{"compound": "Tl", "space_group": "P6_3/mmc", "method": "GGA-PBEsol", "basal-plane ρλ [10⁻¹⁶ Ω m²]": 12.24, "c-axis resistivity scaling figure of merit (ρ0λ) [10⁻¹⁶ Ω m²]": 8.620, "isotropic Poisson ratio (VRH)": 0.418, "longitudinal wave speed cL in a polycrystal [km/s]": 1.938, "transverse sound velocity vt of the polycrystalline aggregate [km/s]": 0.729, "Debye temperature from elastic wave velocities [K]": 80.47, "experiment": "Poisson's ratio = 0.45 (polycrystal, 295 K), longitudinal speed of sound = 1630 m/s (293 K), transverse speed of sound = 480 m/s, Debye temperature = 78.5 K (compiled low-temperature limit)"}
{"compound": "ScAu2", "space_group": "I4/mmm", "method": "GGA-PBEsol", "basal-plane ρλ [10⁻¹⁶ Ω m²]": 15.76, "c-axis resistivity scaling figure of merit (ρ0λ) [10⁻¹⁶ Ω m²]": 16.95}
{"compound": "PtCu", "space_group": "I41/amd", "system": "on the lattice of NiCu", "method": "GGA-PBE", "basal-plane ρλ [10⁻¹⁶ Ω m²]": 11.02, "c-axis resistivity scaling figure of merit (ρ0λ) [10⁻¹⁶ Ω m²]": 9.214}
{"compound": "3R-TaSe2", "space_group": "R3m", "method": "LDA", "basal-plane ρλ [10⁻¹⁶ Ω m²]": 11.87, "c-axis resistivity scaling figure of merit (ρ0λ) [10⁻¹⁶ Ω m²]": 84.60}
{"compound": "AlB2-type NbB2", "method": "optB88-vdW", "basal-plane ρλ [10⁻¹⁶ Ω m²]": 6.092, "c-axis resistivity scaling figure of merit (ρ0λ) [10⁻¹⁶ Ω m²]": 5.922}
{"compound": "WSiC2", "space_group": "R3m", "method": "GGA-PBEsol", "basal-plane ρλ [10⁻¹⁶ Ω m²]": 13.23, "c-axis resistivity scaling figure of merit (ρ0λ) [10⁻¹⁶ Ω m²]": 23.15}
{"compound": "AgCuSnBi", "space_group": "P3m1", "method": "GGA-PBE", "basal-plane ρλ [10⁻¹⁶ Ω m²]": 10.31, "c-axis resistivity scaling figure of merit (ρ0λ) [10⁻¹⁶ Ω m²]": 18.28}
{"compound": "TiAlCu2", "space_group": "P4mm", "system": "on the lattice of TiCoCu2", "method": "GGA-PBEsol", "basal-plane ρλ [10⁻¹⁶ Ω m²]": 10.50, "c-axis resistivity scaling figure of merit (ρ0λ) [10⁻¹⁶ Ω m²]": 14.82}
{"compound": "TiAg", "space_group": "P4/nmm", "system": "on the lattice of TiCu", "method": "GGA-PBEsol", "basal-plane ρλ [10⁻¹⁶ Ω m²]": 9.905, "c-axis resistivity scaling figure of merit (ρ0λ) [10⁻¹⁶ Ω m²]": 17.17}
{"compound": "RhPt2", "space_group": "P-3m1", "method": "GGA-PBEsol", "basal-plane ρλ [10⁻¹⁶ Ω m²]": 3.474, "c-axis resistivity scaling figure of merit (ρ0λ) [10⁻¹⁶ Ω m²]": 3.723}
{"compound": "ordered Hf0.5Ti0.5Ge", "space_group": "R-3m", "method": "GGA-PBE", "basal-plane ρλ [10⁻¹⁶ Ω m²]": 40.26, "c-axis resistivity scaling figure of merit (ρ0λ) [10⁻¹⁶ Ω m²]": 31.66}
{"compound": "TaGa3", "space_group": "I4/mmm", "system": "cell parameters taken from TaAl3", "method": "GGA-PBEsol", "basal-plane ρλ [10⁻¹⁶ Ω m²]": 31.16, "c-axis resistivity scaling figure of merit (ρ0λ) [10⁻¹⁶ Ω m²]": 34.34}